Calculations on trigonal Ni$_{6}$AuCu$_{2}$Sn$_{3}$ [P-3m1, trigonal] with DFT-PBE yield a calculated electronic band gap of 0.0 eV.

Calculations on a (001) slab of ZrNi (≈8-Å-thick layer) with DFT (LDA) yield a calculated electronic band gap of 0.0 eV.

Calculations on β-Ge3N4 [P63/m] with DFT-PBEsol yield a calculated electronic band gap of 1.8 eV.

With DFT-PBEsol, we obtain for the (001) surface of KNaTe [Pnma] (4.7 Å film) a calculated electronic band gap of 1.9 eV.

With HSE06@PBE, we obtain for orthorhombic Au$_{2}$S$_{3}$(010) [Fdd2, orthorhombic] (thickness t = 7.2 Å) a calculated electronic band gap of 1.0 eV.

Calculations on cubic MoIr$_{3}$(111) [Pm-3m, cubic] (thickness t = 8.9 Å) with LDA (VWN) yield a calculated electronic band gap of 0.0 eV.

With PW91, we obtain for the (010) surface of InGaN2 [Pmc21] (5.8 Å film) a calculated electronic band gap of 1.0 eV. Experiment gives In0.5Ga0.5N (alloy, wurtzite, P63mc) a band gap of 1.75 eV (film, 295 K, optical absorption).

Calculations on orthorhombic Ge$_{4}$SSe$_{3}$ [Pmc2$_{1}$, orthorhombic] with HSE06@PBE yield a calculated electronic band gap of 1.2 eV. In the lab, GeS0.25Se0.75 (alloy, Pnma) shows a band gap of 1.27 eV (nanostructure, diffuse reflectance).

Calculations on monoclinic CaCd$_{2}$C$_{3}$N$_{6}$(010) [C2/m, monoclinic] (thickness t = 5.3 Å) with DFT-PBEsol yield a calculated electronic band gap of 2.5 eV.

Calculations on orthorhombic HfSnS$_{4}$ [Imma, orthorhombic] with HSE06@PBE yield a calculated electronic band gap of 1.2 eV.

Calculations on trigonal GeSi$_{5}$(11-20) [P3m1, trigonal] (H-capped slab of thickness 5.9 Å) with DFT-PBE yield a calculated electronic band gap of 1.5 eV.

Calculations on chalcopyrite CdGeAs$_{2}$(110) [I-42d, tetragonal] (thickness t = 6.4 Å) with DFT-r2SCAN yield a calculated electronic band gap of 0.7 eV. Experiment gives bulk CdGeAs2 (I-42d) a band gap of 0.53 eV.

With DFT-r2SCAN, we obtain for monoclinic In$_{4}$AlSb$_{5}$(010) [Cm, monoclinic] (thickness t = 6.9 Å) a calculated electronic band gap of 0.4 eV.

With SCAN, we obtain for rhombohedral SbVC$_{2}$ [R3m, rhombohedral] (remark: doubtful: the gap is so narrow that the bands may be crossed or inverted) a calculated electronic band gap of 0.1 eV.

Calculations on rock salt BaTe [Fm-3m, cubic] with HSEsol yield a calculated electronic band gap of 2.1 eV.

Calculations on B2 PtAl(110) (thickness t = 6.6 Å) with DFT (LDA) yield a calculated electronic band gap of 0.0 eV. When bulk PtAl (P213) is measured, the band gap is 0 eV (a metal, no gap).